DFT results

Within MACE-MPA-0 (machine-learned potential), Ag2CoAl (space group Fm-3m) is found to have a lowest zone-centre optic mode frequency (negative when imaginary) of 120.1 cm⁻¹.
ordered Hf0.5Zr0.5N (space group P4/mmm) was studied in revPBE, where its average DOS within approximately ±0.2 eV of the Fermi level equals 0.313 states/eV per atom and its average Fermi velocity equals 10.09 10⁵ m/s.
Within PBE, ordered Sn0.25Si0.75 (space group P-4m2) (shear strain of +3.6% between the [001] and [100] directions) (remark: doubtful: the gap is so narrow that the bands may be crossed or inverted) is found to have a calculated minimum direct band gap of 0.480 eV.
Sc4Y3N7 (space group C2/m) was studied in PET-OMat-S (machine-learned potential), where its formation energy from the elements equals -1.8 eV/atom.
In2AlPAs2 (space group Imm2) (shear strain of +3% between the [010] and [001] directions) was studied in optB86b-vdW, where its hole effective mass (harmonic mean over directions) equals 0.108 m_e.
RuIr (space group P4/mmm) (shear strain of +1.5% between the [001] and [110] directions) was studied in PBEsol (remark: without LO-TO splitting), where its ω_max(Γ) equals 186 cm⁻¹.
SiGe (space group Imm2) was studied in PBE, where its VRH shear modulus G equals 54.98 GPa and its isotropic Young's modulus in the Voigt–Reuss–Hill (VRH) scheme equals 132.4 GPa.
Within PBE, Ag9InSnSb (space group P4mm) is found to have a formation energy from the elements of 0.0 eV/atom.
Within PBE, PtNiGe2 (space group Pmc2_1) (-2% uniaxial deformation along [001]) is found to have a longest Pt bond length in the first coordination shell of 2.973 Å and a mean transverse strain ε_trans of 0.797 %.
Experimentally, unstrained Ag3In (Pm-3m) has a volume of 17.79 Å³/atom (diffraction). L12 Ag3In (+2% uniaxial deformation along [001]) was studied in MACE-MPA-0 (machine-learned potential), where its atomic volume equals 19 Å^3/atom.
HfSi5N8 (space group I-4) was studied in GFN1-xTB (tight binding), where its CBM effective mass equals 4.35 m_e.
Within MS2, MoSeO4 (space group P2/m) (under 7.5 GPa pressure) is found to have a calculated band gap Eg of 0.0 eV.
Within PBEsol, MgIn2TiS6 (space group R3) is found to have an atomic volume of 20 Å^3/atom.
Na3LiCl4 (space group P-43m) was studied in PET-OMAD-S (machine-learned potential), where its formation energy from the elements equals -1.8 eV/atom.
TlMnSnF7 (space group Cmcm) was studied in r2SCAN, where its magnetization M equals 0.0 μB/atom.
Within r2SCAN, ordered Mg0.25Cd0.5Zn0.25Te (space group Cm) is found to have a mass per unit volume of 5.168 g/cm^3, a ⟨dNN⟩ of 2.736 Å, a lattice parameter a of 15.06 Å, a lattice constant b of 4.533 Å, a lattice constant c of 7.884 Å and a cell angle beta (conventional cell) of 99.90 deg.
Within PBE, MnZn4S5 (space group P3m1) (-1.6% biaxial strain in the (11-20) plane) is found to have a lattice parameter a of 3.839 Å, a lattice constant c of 31.27 Å, a mass per unit volume of 3.909 g/cm^3, a ⟨dNN⟩ of 2.347 Å, a min. Mn–1NN distance of 2.386 Å and a longest Mn bond length in the first coordination shell of 2.393 Å.
Within PET-OMat-S (machine-learned potential), ordered BaHf0.25Zr0.25Ti0.5O3 (space group I4/mmm) (-0.5% biaxial strain parallel to (001)) is found to have a strain-induced change in total energy of 0.705 meV/atom and a half-trace of the in-plane stress tensor (compression negative) of -1.637 GPa.
LaLuO3 (space group C2/m) (-1% uniaxial deformation along [100]) was studied in PBEsol, where its hole effective mass (harmonic mean over directions) equals 2.215 m_e, its strain-induced change in total energy equals 0.567 meV/atom and its uniaxial tensile stress (negative in compression) equals -1.157 GPa.
Sn3SSe2 (space group P-3m1) was studied in PBEsol, where its formation energy from the elements equals -0.2 eV/atom.
Within PBEsol, PtNiGeSi (space group Pmn2_1) (-1.2% biaxial strain parallel to (001)) is found to have a lattice parameter a of 3.452 Å, a lattice constant b of 5.448 Å, a lattice constant c of 5.927 Å, a mass per unit volume of 10.56 g/cm^3, a ⟨dNN⟩ of 2.393 Å and a min. Ni–1NN distance of 2.369 Å.
ZrSi4C2Ge3 (space group R3m) was studied in rev-vdW-DF2, where its atomic volume equals 16 Å^3/atom.
Within r2SCAN, SrPbHf2O6 (space group P4/mmm) (remark: doubtful) is found to have a hole effective mass (harmonic mean over directions) of 1.495 m_e.
Within r2SCAN, ordered Ge0.25Si0.75O2 (space group P3) is found to have a lattice parameter a of 5.054 Å, a lattice constant c of 8.720 Å, a mass per unit volume of 2.453 g/cm^3 and a ⟨dNN⟩ of 1.618 Å.
TiTaWCo9 (space group P4mm) was studied in EAM (force field), where its K0 equals 188 GPa.
Within PBEsol, NaGaS2 (space group I4/mcm) (remark: without LO-TO splitting) is found to have an ω_max(Γ) of 398 cm⁻¹.
AuHgPbP2 (space group Cm) (-3.6% [001] uniaxial strain, lateral dimensions fixed) was studied in PBE, where its average DOS within approximately ±0.2 eV of the Fermi level equals 0.371 states/eV per atom.
RuWNiAl (space group F-43m) (on the lattice of RuCoNiAl) was studied in r2SCAN, where its magnetization M equals 0.0 μB/atom.
Measurements on unstrained ZnO (P63mc) find a highest zone-centre phonon of 551.7 cm⁻¹ (single crystal, 10 K, inelastic neutron scattering). rock salt ZnO (biaxially strained by +1% in the (001) plane, cell otherwise fixed) was studied in LDA (remark: without LO-TO splitting), where its ω_max(Γ) equals 249 cm⁻¹.
ordered W0.25Mo0.75S2 (space group Imm2) (+3% biaxial strain parallel to (010)) was studied in PBE+D3(BJ), where its calculated minimum direct band gap equals 1.098 eV.
Measurements on NiSi (P213) find a bulk modulus of 161 GPa (powder, diamond anvil cell XRD at room temperature). Within r2SCAN, B20 NiSi is found to have a K0 of 204 GPa.
SnGeN2 (space group R3m) was studied in PET-OMat-S (machine-learned potential) (remark: without LO-TO splitting), where its ω_max(Γ) equals 776 cm⁻¹.